## C18H10Te4 (space group P-1), at 4.5 GPa
PET-OMat-S+D3(BJ) (machine-learned potential) results
atomic volume: 10.4 Å3/atom

## trigonal Nb$_{5}$Mo$_{4}$ (space group P-3m1, trigonal)
DFT-PBEsol results
atomic volume: 16.4 Å3/atom

## monoclinic Mg$_{3}$Y$_{2}$Co$_{2}$ (space group C2/m, monoclinic), +1.5% biaxial strain in the (010) plane
DFT-PBEsol results
atomic volume: 20.3 Å3/atom

## orthorhombic BaCaCdP$_{2}$ (space group Cmc2$_{1}$, orthorhombic)
DFT-PBEsol results
atomic volume: 25.7 Å3/atom

## orthorhombic ScInTe$_{3}$ (space group Cmc2$_{1}$, orthorhombic)
rev-vdW-DF2 results
atomic volume: 32.8 Å3/atom

## WMoS2Se2 (space group P-6m2)
r2SCAN+D3(BJ) results
atomic volume: 19.1 Å3/atom

## cubic silicon ditelluride (space group Pa-3, cubic), +1.6% uniaxial strain along [111]
OFR2 results
atomic volume: 25.7 Å3/atom

## demicheleite-(Br) (bismuth sulfobromide), +2.4% biaxial strain in the (010) plane
r2SCAN+D3(BJ) results
atomic volume: 28.5 Å3/atom
measured: unstrained BiSBr (Pnma): volume 26.00 Å³/atom (diffraction)

## tetragonal Zr$_{4}$Co$_{3}$NiSi$_{4}$ (space group I-42m, tetragonal), +0.5% biaxial strain in the (001) plane
SevenNet-0 (machine-learned potential) results
atomic volume: 16.6 Å3/atom

## delafossite silver aluminate (space group R-3m, rhombohedral), +1.5% uniaxial strain along [11-20]
DFT-HSE06 results
atomic volume: 11.1 Å3/atom
measured: unstrained AgAlO2 (P63/mmc): volume 11.09 Å³/atom (diffraction)

## BiIn2ScTe6 (space group Cm)
r2SCAN+D3(BJ) results
atomic volume: 32.4 Å3/atom

## triclinic C$_{14}$H$_{12}$Cl$_{6}$Si$_{2}$ (space group P-1, triclinic), at 1 GPa
HSE06+D3 results
atomic volume: 12.6 Å3/atom
measured: C14H12Cl6Si2 (P-1) at ambient pressure: volume 13.78 Å³/atom (293 K, diffraction)